With r2SCAN, we obtain for V$_{2}$NbO$_{7}$ [Pa$\bar{3}$] a bulk elastic modulus of 85 GPa.
Calculations on CuBaLi$_{3}$Te$_{3}$ [Pmm2] with HSE06 yield a calculated smallest direct band-gap energy E$_{g}$,dir of 1.60 eV.
With r2SCAN, we obtain for Rb$_{3}$CdO$_{5}$N [C2/c] a volume of 19.5 Å³/atom.
With r2SCAN, we obtain for MoTi$_{2}$N$_{4}$ [P6$_{3}$/m] a ΔH$_{f}$ of -1.28 eV/atom.
Calculations on ScCuO$_{3}$ [R3c] with r2SCAN+U yield a max. atomic moment of 0.89 Bohr magnetons, a magnetisation μ$_{0M}$ of 0.00 T and a magnetic energy difference ΔE = E$_{other}$ − E$_{FM}$ (lowest-energy other order) of -146.3 meV per magnetic atom.
With r2SCAN, we obtain for Ca5GeP2 [P212121] a calculated energy gap of 0.52 eV.
Calculations on the (101) surface of Co2RhGa4 [I4/mmm] with r2SCAN yield a surface energy of 1.32 J/m^2.
With r2SCAN, we obtain for CoRb$_{2}$O$_{3}$ [Cmce] a max. atomic moment of 2.75 Bohr magnetons, a magnetisation μ$_{0M}$ of 0.00 T and a magnetic energy difference ΔE = E$_{other}$ − E$_{FM}$ (lowest-energy other order) of -311 meV per magnetic atom.
Calculations on InFe$_{3}$O$_{6}$ [P$\bar{3}$m1] with HSE06 yield a calculated energy gap of 2.75 eV.
With r2SCAN+U, we obtain for Mn$_{4}$O$_{8}$H$_{3}$ [P1] a modulus of rigidity of 78 GPa and an elastic modulus (E) of 200 GPa.
Calculations on SnSr$_{2}$C$_{3}$ [P2$_{1}$/m] with r2SCAN+rVV10 yield a net magnetic moment μ of 0.00 μ_B/atom.
Calculations on AuBS2 [I-42d] with r2SCAN yield a net magnetic moment μ of 0.00 μ_B/atom.
Calculations on Fe3GaGe2 [P6/mmm] with r2SCAN yield a max. atomic moment of 2.24 Bohr magnetons, a magnetisation μ$_{0M}$ of 0.00 T, a magnitude of the spin polarisation of the Fermi-level density of states of 0.00 % and a magnetic energy difference ΔE = E$_{other}$ − E$_{FM}$ (lowest-energy other order) of -39 meV per magnetic atom.
Calculations on Ni$_{3}$Cr$_{3}$C [Fd$\bar{3}$m] (u: 4.7, double counting: fixed, bands: pbesol, kelvin: 600) with PBEsol+DMFT at 600 K with U = 4.7 eV and a fixed double counting, paramagnetic yield a DMFT gap in the paramagnetic phase of 0.0 eV, a DFT+DMFT mass enhancement factor of 2.17, a linear specific-heat coefficient γ (DMFT, per f.u.) of 72.2 mJ/(mol K²), a largest long-time local moment (z component, paramagnetic DMFT) of 1.41 Bohr magnetons and a maximum instantaneous local moment along a single axis (DMFT) of 2.45 Bohr magnetons.
With r2SCAN, we obtain for Cd3Ti5N4 [P63/mmc] a bulk elastic modulus of 148 GPa.
Calculations on IrPdLa$_{2}$O$_{6}$ [C2/c] with r2SCAN yield a net magnetic moment μ of 0.00 μ_B/atom.
Calculations on AgLaSb$_{2}$O$_{5}$ [P4/mbm] with r2SCAN+rVV10 yield a ΔH$_{f}$ of -1.75 eV/atom.
With r2SCAN+rVV10, we obtain for NbCO$_{4}$ [C2/m] a ΔH$_{f}$ of -2.14 eV/atom.
With r2SCAN, we obtain for anti-K2NiF4-type Ca$_{4}$Sb$_{2}$O a volume of 25.5 Å³/atom. Experiment gives it a volume of 25.53 Å³/atom (diffraction).
With PBEsol+U+V, we obtain for Fe$_{2}$Mn$_{2}$Ni$_{2}$Zn$_{2}$Sm$_{4}$Ba$_{4}$O$_{21}$ [P$\bar{4}$m2] (element: Ni) an average Hubbard interaction ⟨U⟩ by the linear-response (LR) method of 8.61 eV, a mean extended Hubbard parameter V for metal–ligand pairs (linear response) of 1.19 eV and a d-orbital contribution to the valence band maximum from PBEsol+U+V of 8 %.
Calculations on Re$_{2}$Nb$_{2}$Ba$_{3}$K$_{2}$O$_{13}$ [C2/m] with r2SCAN yield a net magnetic moment μ of 0.00 μ_B/atom.
With r2SCAN, we obtain for a (101)-oriented NiAg$_{2}$F$_{4}$ surface [Pbam] a surface energy of 0.57 J/m^2.
Calculations on VCr$_{2}$O$_{5}$ [P$\bar{1}$] with r2SCAN+U yield a volume of 10.0 Å³/atom.
Calculations on SnPd$_{3}$O$_{5}$ [P1] with r2SCAN+rVV10 yield a calculated energy gap of 0.35 eV.